compound	space group	functional	result	lab value
K4BeAs2	R-3m, rhombohedral	DFT-r2SCAN	unit cell dimension a 5.674 Å; c-axis lattice parameter 25.86 Å	a = 5.681, c = 25.8 Å
YCuOSe	P4/nmm, tetragonal	DFT-r2SCAN	unit cell dimension a 3.871 Å; c-axis lattice parameter 8.739 Å	a = 3.881, c = 8.743 Å
Ti2Ta2Ru3Cu	R3m, rhombohedral	DFT-r2SCAN	unit cell dimension a 4.391 Å; c-axis lattice parameter 21.58 Å; D_calc 11.40 g/cm³; avg. NN distance rNN 2.679 Å; shortest interatomic distance d_min 2.667 Å	-
CdHg3Zn4Te8	Pmm2, orthorhombic	DFT-r2SCAN	unit cell dimension a 4.472 Å; unit-cell edge length b 8.968 Å; c-axis lattice parameter 12.72 Å	-